With GGA-PBE, we obtain for BaIn4Sb4 [P-3m1] a net magnetization of 0.00 μB per atom. With r²SCAN+rVV10, we obtain for CsC2N3 [P-62m] an average volume per atom of 15.8 Å^3/atom. With r²SCAN, we obtain for Si7B6O23 [Ima2] an E_hull (compound itself excluded from the hull) of 40 meV/atom. Calculations on Ti2MoAl [F-43m] with GGA-PBE yield a calculated density of 5.67 g cm⁻³, an E_hull (compound itself excluded from the hull) of 178 meV/atom, a crystal binding energy relative to isolated atoms of 5.21 eV per atom and a N(E_F) of 1.36 per eV per atom. With GGA-PBE, we obtain for SmRu3B2 [P6/mmm] a compression modulus of 220 GPa. Calculations on Zr2V3Fe [R-3m] with GGA-PBE yield a net magnetization of 0.00 μB per atom. With r²SCAN, we obtain for La2NiFeO6 [R-3] a net magnetization of 0.10 μB per atom. With r²SCAN, we obtain for U2O2Se [P-3m1] a calculated density of 10.35 g cm⁻³, an E_hull (compound itself excluded from the hull) of -90 meV/atom, a crystal binding energy relative to isolated atoms of 6.71 eV per atom and a N(E_F) of 0.04 per eV per atom. Calculations on PbPdF6 [R-3] with HSE yield an average volume per atom of 16.3 Å^3/atom. With r²SCAN, we obtain for Na2Pt2In [C2/c] a net magnetization of 0.00 μB per atom. Calculations on VBrCl [I41md] with r²SCAN+U yield a largest atom-resolved magnetic moment of 2.51 μ_B, a magnetic polarization J of 0.00 T and an E(lowest non-FM order) − E(FM) of -15.2 meV per magnetic atom. Calculations on NiAs-type VP [P63/mmc] (no spin) with r²SCAN yield a calculated density of 5.12 g cm⁻³, a crystal binding energy relative to isolated atoms of 4.92 eV per atom and a N(E_F) of 0.61 per eV per atom. Experiment gives VP (hexagonal, P63/mmc) a density of 4.7 g/cm³. Calculations on RaZnBi2 [I4/mmm] with r²SCAN+rVV10 yield a net magnetization of 0.00 μB per atom. With GGA-PBEsol, we obtain for LaCuSi [P63/mmc] a calculated density of 6.16 g cm⁻³ and a N(E_F) of 0.38 per eV per atom. With r²SCAN+rVV10, we obtain for TlAlCrF7 [Pc] a compression modulus of 50 GPa. Calculations on CaEu4Cl4F6 [I4/mmm] with r²SCAN yield an average volume per atom of 18.2 Å^3/atom. Calculations on alpha″-Fe8N with r²SCAN yield a calculated E_gap of 0.00 eV. Calculations on TiP2O6 [R-3] with r²SCAN+rVV10 yield a calculated density of 2.96 g cm⁻³, an E_hull (compound itself excluded from the hull) of 37 meV/atom and a crystal binding energy relative to isolated atoms of 5.85 eV per atom. With HSEsol, we obtain for KSnP [R-3m] a net magnetization of 0.00 μB per atom. Calculations on Na2CdPb [F-43m] with GGA-PBE yield an average volume per atom of 26.4 Å^3/atom. Experimentally, Na2CdPb (F-43m) has a volume of 25.22 Å³/atom (diffraction). Calculations on InAl3Te6 [P1] with HSE yield a calculated E_gap of 1.78 eV. Calculations on NaAsSe2 [Cc] with HSE yield a calculated minimum direct energy gap of 1.95 eV. When NaAsSe2 (Pc) is measured, the optical gap is 1.87 eV (roughly, from a Tauc plot that assumes a direct gap, at room temperature, by diffuse reflectance, on a powder). With HSE, we obtain for Sc4N2S3 [Pnnm] a net magnetization of 0.00 μB per atom. Calculations on Fe2Cr2O9 [R-3] with r²SCAN+U yield an average volume per atom of 18.1 Å^3/atom. With r²SCAN, we obtain for Be2GaPTe2 [P3m1] a ΔE_f of -0.47 eV per atom. With r²SCAN, we obtain for NaCrF3 [C2/c] a ΔE_f of -2.80 eV per atom. With GGA-PBE, we obtain for Gd2PtAl6Si4 [R-3m] a net magnetization of 0.00 μB per atom. Calculations on Pb2HgCl6 [P-6] with HSE yield a calculated E_gap of 3.07 eV. Calculations on YRhTe [F-43m] with r²SCAN+rVV10 yield a ΔE_f of -1.25 eV per atom. Calculations on Tl3CdSbO5 [P-1] with r²SCAN+rVV10 yield a ΔE_f of -1.17 eV per atom. With r²SCAN+rVV10, we obtain for BaZrN2 [P4/nmm] a shear modulus G of 43 GPa and a modulus of elasticity of 114 GPa. Calculations on Si2H5Cl2 [P1] with r²SCAN+D4 yield a ΔE_f of -0.33 eV per atom.